With DFT (r2SCAN), we obtain for delta-TiH2 a DOS within ~0.2 eV of EF of 0.557 states/eV per atom and a mean Fermi speed of 1.969 10⁵ m/s.

With DFT (PBEsol), we obtain for orthorhombic PbSrRu2O6 [Imm2, #44] an E_form of -1.48 eV atom⁻¹.

With DFT (PBE), we obtain for 10H-ZnS [P63mc] (+1.2% uniaxial strain along [0001]) a volume of 20.3 Å³/atom. Measurements on unstrained ZnS (10-layer polytype, P63mc) find a volume of 19.76 Å³/atom (diffraction).

Calculations on marcasite-type RuAs2 [Pnnm, #58] with DFT (r2SCAN) (remark: without LO-TO splitting) yield a highest optical phonon frequency at Γ of 303 cm⁻¹.

Calculations on PbAl2HfO6 [Imm2] (-3% biaxial strain in the (010) plane) with HSE06@PBE yield a calculated direct gap Eg,dir of 4.824 eV.

Calculations on orthorhombic Ni3AgCu2In2 [Pmm2, #25] with PET-OMat-S (machine-learned potential) yield a GH of 38.90 GPa and a Young's modulus (Voigt–Reuss–Hill average) of 105.6 GPa.

Calculations on rhombohedral Mo2CoNiSi2 [R-3m, #166] with DFT (LDA) yield an E_form of 0.02 eV atom⁻¹.

Calculations on hexagonal MoReS4 [P-6m2, #187] with DFT (r2SCAN) yield a DOS within ~0.2 eV of EF of 0.596 states/eV per atom.

With GLLB-SC, we obtain for NaPO3 [R-3c] (+3% biaxial strain in the (0001) plane, other dimensions held) a calculated band gap Eg of 7.14 eV.

Calculations on hexagonal MgZn [P-6m2, #187] (biaxially strained by +1.5% in the (0001) plane, cell otherwise fixed) with PET-MAD-S 1.6 (machine-learned potential) yield a total energy per atom referenced to zero strain of 2.820 meV/atom and an average in-plane stress (tensile positive) of 1.622 GPa.

Calculations on rock-salt AlAs [Fm-3m, #225] with PET-MAD-S 1.6 (machine-learned potential) yield an incompressibility of 87 GPa. In experiments on AlAs (zincblende, F-43m), the bulk modulus is 77 GPa.

Calculations on tetragonal TlLi3H8N4 [I-4, #82] with DFT (PBEsol) yield a calculated direct gap Eg,dir of 1.676 eV.

Calculations on Sb [Pm-3m] (at 1.5 GPa) with RPBE yield a DOS at EF of 0.486 states/eV per atom and a mean Fermi speed of 15.96 10⁵ m/s.

With DFT (PBEsol), we obtain for tetragonal SnGe [I-4m2, #119] (uniaxially strained by +1% along [110]) an average transverse strain of -0.232 %.

Calculations on SnSi11 [Cm] with DFT (PBE) yield a volume of 21.5 Å³/atom.

With DFT (PBEsol), we obtain for Fe3CoPt3Ni [P2/m] an a-axis length of 4.511 Å, a b-axis lattice constant of 2.648 Å, a c lattice constant of 8.663 Å, a crystal density of 14.21 g/cm³, an average nearest-neighbour interatomic distance of 2.564 Å and an interaxial angle β in the conventional cell of 100.7 degrees.

Calculations on 3R-MoSe2 (biaxially strained by +0.5% in the (0001) plane) with GFN1-xTB (tight binding) (remark: doubtful: it relaxed to a cell whose proportions differ from the given one's by over 8%) yield a total energy per atom referenced to zero strain of 0.495 meV/atom and an average in-plane stress (tensile positive) of 0.773 GPa.

With DFT (r2SCAN), we obtain for hexagonal Nb4Al3C6 [P6_3/mmc, #194] an E_form of -0.49 eV atom⁻¹.

Calculations on tetragonal SrCaTi2O6 [I4mm, #107] with DFT (PBE) yield a crystal density of 4.321 g/cm³, an average nearest-neighbour interatomic distance of 2.020 Å, an a-axis length of 5.498 Å, a c lattice constant of 8.123 Å and an average of the 12 shortest interatomic distances from the Ca site of 2.816 Å.

Calculations on orthorhombic CaTbMn2O6 [Pmn2_1, #31] with PBE+U yield a volume of 11.2 Å³/atom.

Calculations on trigonal Zn2SeTe [P3m1, #156] (uniaxially strained by +2% along [0001]) with Stillinger-Weber (force field) yield a volume of 25.9 Å³/atom.

Calculations on monoclinic Pt2GeSi [P2_1/m, #11] with MACE-MPA-0 (machine-learned potential) (remark: without LO-TO splitting) yield a highest optical phonon frequency at Γ of 352 cm⁻¹.

With DFT (r2SCAN), we obtain for tetragonal Ba3Hf2O7 [I4/mmm, #139] (pressure: 1.5 GPa) a volume of 15.5 Å³/atom.

With DFT (PBEsol), we obtain for monoclinic Tl3Cu5O4 [C2, #5] a calculated direct gap Eg,dir of 0.879 eV.

Calculations on hexagonal LaNiAg [P-62m, #189] with PET-OMat-S (machine-learned potential) yield an E_form of -0.29 eV atom⁻¹.

Calculations on orthorhombic YSc3InN5 [Cmcm, #63] with DFT (PBEsol) yield a volume of 12.2 Å³/atom.

Calculations on BiSbSTe2 [R3m] (+1% biaxial strain in the (0001) plane) with r2SCAN+D4 yield a total energy per atom referenced to zero strain of 1.494 meV/atom and an average in-plane stress (tensile positive) of 0.786 GPa.

With PET-MAD-S 1.6 (machine-learned potential), we obtain for orthorhombic Sc2AlInN4 [Cmmm, #65] an energy per atom referenced to the P2/m atomic arrangement of 7.217 meV/atom.

With DFT (PBEsol), we obtain for rhombohedral B5P3As2 [R3m, #160] (uniaxially strained by -1.5% along [0001]) (remark: without LO-TO splitting) a highest optical phonon frequency at Γ of 814 cm⁻¹.

Calculations on CaHBr [P4/nmm] with PBE+D3 yield a volume of 19.6 Å³/atom. Measurements on it find a volume of 19.62 Å³/atom (diffraction).

With DFT (PBE), we obtain for monoclinic FeCoB2 [P2_1/m, #11] (uniaxially strained by +1.5% along [001]) a DOS within ~0.2 eV of EF of 0.644 states/eV per atom, a spin polarisation of the electronic states near the Fermi level of -65.59 % and a maximum spin magnetic moment on a single atom of 1.082 Bohr magnetons.

With DFT (PBE), we obtain for tetragonal ScTaO4 [I-4m2, #119] an incompressibility of 167 GPa.